* Na2BrCl(110) [P4/mmm, #123], 5.8 Å thick film: PBE+D3 calculated energy gap 4.75 eV
* MgLaAuAl [F-43m], (110) surface, 10.2 Å film: revPBE calculated energy gap 0.00 eV
* SrZn2N2 [P2/m, #10]: r²SCAN+D3(BJ) calculated energy gap 0.00 eV [measured: SrZn2N2 (P-3m1): band gap = 1.6 eV (powder)]
* half-Heusler TiIrSb [F-43m]: HSE06 calculated energy gap 1.73 eV [measured: optical gap = 2.4 eV (diffuse reflectance)]
* CaGa2As2(11-20) [R-3m, #166], 6.1 Å thick film: HSE06 (remark: doubtful: the step to a band edge, which was taken from another method's bands, may not hold here) calculated energy gap 0.00 eV
* RuCo2, thin (100)-oriented layer, approximately 9 Å in thickness, {10-12}-oriented in the parent hexagonal frame, aluminum in place of the outermost cobalt: PBEsol calculated energy gap 0.00 eV
* Zn5Se4Te(100) [I-4m2, #119], 6.2 Å thick film: PBE calculated energy gap 1.54 eV
* WMoS4 [Pmma], sheet, 4 layers: optB88-vdW calculated energy gap 0.94 eV [measured: WMoS4 (alloy, P63/mmc): band gap = 2.2 eV (1 layer, 300 K, scanning tunnelling spectroscopy)]
* TiAl2 [Cmmm], (100) surface, 7.8 Å film: PBEsol calculated energy gap 0.00 eV
* monoclinic In2Ge2O7: LDA calculated energy gap 1.94 eV [measured: band gap = 4.43 eV]
* rock-salt LiCl(110), 20.0 Å thick film: RPBE calculated energy gap 5.22 eV [measured: bulk LiCl (Fm-3m): band gap = 9.4 eV]
* SnGeSi14 [Amm2]: HSE06 calculated energy gap 0.99 eV
* Ta2NbC3 [R32, #155]: PBE calculated energy gap 0.00 eV
* CdZnTe2(110) [I-42d, #122], 4.5 Å thick film: PBEsol calculated energy gap 2.15 eV
* molybdomenite (PbSeO3), 2D slab, 2-layer: HSE06@PBE calculated energy gap 4.41 eV [measured: bulk PbSeO3 (P21/m): band gap = 3.17 eV]
* akimotoite (MgSiO3) [R-3, #148]: AM05 calculated energy gap 5.73 eV [measured: MgSiO3 (enstatite, Pbca): band gap = 8.8 eV (300 K, normal-incidence specular reflectance)]